Calculated properties

compound & symmetry & case & method & theoretical energy gap [eV] & expt. \\
\hline
Cd$_{2}$Hg$_{4}$Se$_{3}$S$_{3}$ & No. 1 & - & HISS+SOC & 1.03 & - \\
CsRbLi$_{4}$Cl$_{6}$ & No. 12 & - & evGW0@r²SCAN & 8.32 & - \\
Ba$_{2}$CoAgC & No. 123 & P = 1.5 GPa & HSE12s+SOC & 0.00 & - \\
MgZnO2 & I41/amd & -2.4% uniaxial strain along [001] & PBEsol & 2.07 & MgZnO2 (alloy, P63mc): band gap = 4.5 eV (film) \\